Hg2AsCl2 (C2/m): calculated and measured properties

### Volume
| source | value | notes |
|---|---|---|
| r2SCAN+rVV10 | 25.38 Å³/atom | calculated |
| r2SCAN | 26.07 Å³/atom | calculated |
| PBE | 27.56 Å³/atom | calculated |
| experiment | 25.18 Å³/atom | diffraction |